At the GGA-PBEsol level, PbNbNO2 in No. 123 (remark: without LO-TO splitting) shows a highest-frequency Γ mode without LO–TO splitting of 540 cm-1.
At the DFT-LDA level, C10H3Br2Cl2IN2 in No. 1 (pressurized to 1 GPa) shows a conduction-band effective mass of 3.52 mₑ.
At the GGA-PBEsol level, Ru2SiGe in No. 164 shows a V/N of 13 Å^3/atom.
According to HSE06 hybrid DFT, monoclinic AlNbO4 in No. 12 (uniaxially strained by +0.75% along [010]) has a V/N of 12 Å^3/atom.
At the r2SCAN meta-GGA level, Mg2SnSiN4 in No. 82 (biaxially strained by -1.5% in the (001) plane) shows an elastic strain energy of 2.927 meV atom⁻¹ and an average in-plane stress (σ_xx + σ_yy)/2 (tensile > 0) of -2.628 GPa.
At the HSE06 hybrid DFT level, Al2PN in No. 38 shows a calculated smallest valence-to-conduction band gap at the same k-point of 1.062 eV.
According to HSE06 hybrid DFT, the barium zinc oxide BaZn2O3 in No. 71 has a calculated VBM–CBM gap of 3.2 eV.
According to rVV10, C20H20AsF6O4S12 in No. 2 (pressurized to 1 GPa) has a maximum distance from H to its first-shell neighbors of 1.101 Å and a volumetric strain of -5.247 %.
At the r2SCAN meta-GGA level, Cu3AsS4 in No. 6 shows a V/N of 18 Å^3/atom. Experiment gives Cu3AsS4 (Pmn21) a volume of 18.46 Å³/atom (diffraction).
At the r2SCAN meta-GGA level, the lithium vanadium telluride LiVTe2 in No. 194 (at the lattice parameters of LiNbTe2) shows an isotropic shear modulus μ (Hill approximation) of 28.85 GPa, a Young's modulus (Voigt–Reuss–Hill average) of 69.95 GPa, a C11 of 92.22 GPa, a C12 of 24.11 GPa and a C13 of 18.19 GPa.
At the GFN1-xTB (tight binding) level, 4H-SiC (initially P63mc) shows an energy relative to the P3m1 phase of 7.02 meV atom⁻¹.
According to v2-sregTM, C5H12S4 in No. 82 (remark: doubtful) has a hole eff. mass (directional harmonic avg.) of 3.304 mₑ.